formula, space group, method, remark, result, lab value
Pb4Bi2O7, #12, r2SCAN+rVV10, -, net magnetization 0.00 Bohr magnetons per atom, -
Au3Cd, #139, r2SCAN, -, width of the hyperbolic energy window 0.00 eV; chroma C* 14; CIE 1976 lightness (L*) 87; a* value 4; b* 14; lowest principal plasma energy 6.58 eV, -
Sc2RuZn, #225, r2SCAN, -, ω_log (r2SCAN) 16.8 meV; twice the first moment of the Eliashberg function α²F(ω) 118 meV², -
Li2CdGeS4, I-4, vdW-DF3-opt2, -, volume per atom 21.2 Å3/atom, "Li2CdGeS4 (Pmn21): volume = 21.10 Å³/atom (296 K, diffraction)"
Ti3AuN, #221, PBEsol, the magnetic order is undecided, maximum local magnetic moment 0.10 μB; net magnetization 0.08 T; magnitude of the spin polarization at the Fermi level 34 %; magnetic energy difference ΔE = E_other − EFM (lowest-energy other order) 1 meV per magnetic atom, -
thorium oxysulfide, #129, "r2SCAN, of the electrons alone", -, linear birefringence 0.081; optical refractive index 2.591, -
K2CdSnO4, #5, r2SCAN, -, volume per atom 17.8 Å3/atom, -
KPH2Se2, #15, r2SCAN+rVV10, -, bulk modulus B0 9 GPa, -
1T-Nb2CS2, P-3m1, r2SCAN, -, net magnetization 0.00 Bohr magnetons per atom, -
RbIrAs, #129, r2SCAN, -, net magnetization 0.00 Bohr magnetons per atom, -
LaB2N3, #189, HSE06, -, theoretical lowest direct bandgap 2.53 eV, -
AgPbTeI, #156, HSE06, -, theoretical lowest direct bandgap 1.72 eV, -
CaIrSb, #62, r2SCAN, -, density 9.07 g cm⁻³; energy above the convex hull of competing phases 20 meV atom⁻¹; atomisation energy per atom 4.68 eV atom⁻¹; DOS at EF 0.47 per eV per atom, -
NbOBrCl, #5, "r2SCAN+rVV10 with independent particles and HSE06's gap, where absorption reaches 1 per μm", "by direct transitions alone, 0.27 eV above the indirect gap", photon energy at which the absorption coefficient reaches 1 μm⁻¹ 2.07 eV, -
tetragonal scheelite bismuth vanadate, -, r2SCAN, -, enthalpy of formation -2.12 eV atom⁻¹, -
PbSc2Se4, #62, r2SCAN+rVV10, -, ε(0) 42.6, -